First-principles data

Calculations on ordered Si0.5Ge0.5 in No. 44 (uniaxial strain ∥ [100]: -0.8%) with GFN1-xTB (tight binding) yield a cell volume per atom of 23.1 Å³/atom.

With PW91, we obtain for Mg2GeZn2O5 in No. 160 a cell volume per atom of 13.2 Å³/atom.

Calculations on ZnSn3O4 in P4mm with PBE+D3(BJ)+U yield a cell volume per atom of 17.0 Å³/atom.

Calculations on Ga2AlN3 in P3m1 with SevenNet-l3i5+D3(BJ) (machine-learned potential) yield a cell volume per atom of 11.1 Å³/atom.

Calculations on MgCd2BeSe4 in No. 25 with PET-OMat-S (machine-learned potential) yield a cell volume per atom of 25.6 Å³/atom.

Calculations on hcp Cd in P63/mmc with vdW-DF-cx yield a cell volume per atom of 21.1 Å³/atom. When it is measured, the volume is 21.59 Å³/atom (diffraction).

Calculations on B4NP2As in No. 38 (P = 4 GPa) with PET-OMat-S (machine-learned potential) yield a cell volume per atom of 10.6 Å³/atom.

With DFT-PBEsol, we obtain for MnS (manganese monosulfide) in No. 194 (remark: doubtful) a cell volume per atom of 13.8 Å³/atom. Experimentally, MnS (F-43m) has a volume of 21.95 Å³/atom (diffraction).

Calculations on ScGe2GaTe5 in No. 156 with rev-vdW-DF2 yield a cell volume per atom of 27.9 Å³/atom.

With SevenNet-0 (machine-learned potential), we obtain for TaHfGe2Si2 in No. 5 a cell volume per atom of 16.2 Å³/atom.

With PBE+U, we obtain for NbCoCuO4 in No. 91 a cell volume per atom of 12.8 Å³/atom.

Calculations on Tl3NbSe4 in I-43m (+2% biaxial strain in the (110) plane) with SevenNet-0 (machine-learned potential) yield a cell volume per atom of 32.7 Å³/atom.

Calculations on beta-silicon nitride in No. 176 (+2% equibiaxial strain in (10-10)) with DFT-PBE yield a cell volume per atom of 11.0 Å³/atom. In experiments on unstrained Si3N4 (P63/m), the volume is 10.39 Å³/atom (150 K, diffraction).

Calculations on Al2In4N4AsP in No. 8 with DFT (LDA) yield a cell volume per atom of 16.7 Å³/atom.

Calculations on TaSi2CGe2 in No. 156 with DFT-PBE yield a cell volume per atom of 18.0 Å³/atom.

Calculations on MnVO3 in R3c with MACE-MPA-0 (machine-learned potential) (remark: doubtful: it relaxed to a cell whose proportions differ from the given one's by over 8%) yield a cell volume per atom of 11.0 Å³/atom.

Calculations on V2Fe2Cr2Si5 in No. 72 with DFT-PBE yield a cell volume per atom of 12.0 Å³/atom.

With DFT (LDA), we obtain for Al3CuNiRh in No. 38 a cell volume per atom of 12.3 Å³/atom.

Calculations on GeO (germanium(II) oxide) in No. 64 with rev-vdW-DF2 yield a cell volume per atom of 15.1 Å³/atom.

Calculations on alpha′-CoFe with SCAN yield a cell volume per atom of 11.2 Å³/atom. Experimentally, it has a volume of 11.66 Å³/atom (diffraction).

Calculations on WHfO5 in No. 31 (uniaxial strain ∥ [100]: -0.5%) with RPBE yield a cell volume per atom of 14.8 Å³/atom.

Calculations on SrTl in Pm-3m (+2.4% biaxial strain in the (001) plane) with DFT-PBE yield a cell volume per atom of 36.2 Å³/atom. When unstrained SrTl (Pm-3m) is measured, the volume is 32.58 Å³/atom (diffraction).

With PET-MAD-S 1.6 (machine-learned potential), we obtain for orthorhombic sodium fluoborate a cell volume per atom of 11.6 Å³/atom. Experimentally, it has a volume of 12.11 Å³/atom (diffraction).

With MACE-MPA-0 (machine-learned potential), we obtain for alpha-beryllia (+1% equibiaxial strain in (0001)) a cell volume per atom of 7.2 Å³/atom. In the lab, unstrained BeO (P63mc) shows a volume of 6.90 Å³/atom (diffraction).